| compound | space group | case | theory | remark | work function Φ [eV] | measured |
|---|---|---|---|---|---|---|
| C | R-3m | nanosheet, 1L | r2SCAN meta-GGA | doubtful | 4.3 | C (graphene, P63/mmc): work function 4.6 eV (monolayer) |